{"formula": "A15 trivanadium silicide", "sg": "Pm-3n", "expt.": "a = 4.71 Å (A15, Cr3Si type)", "xc": "PBE+D3", "lattice constant a [Å]": 4.634}
{"formula": "Dy4GaSbS9", "sg": "Aea2", "expt.": "a = 13.476, b = 13.81, c = 14.011 Å (293 K, diffraction, on the paper's own axes)", "xc": "PBE+D3", "lattice constant a [Å]": 13.391, "lattice constant b [Å]": 13.673, "lattice constant c [Å]": 13.883}
{"formula": "full-Heusler Ni₂NbGa", "expt.": "a = 5.956 Å (experimental value quoted from Waki et al.)", "xc": "B3LYP", "lattice constant a [Å]": 6.004}
{"formula": "Ta₅Ge₃", "sg": "I4/mcm", "expt.": "a = 6.6, c = 12.01 Å (α, tetragonal)", "xc": "revTPSS", "lattice constant a [Å]": 6.593, "lattice constant c [Å]": 11.954}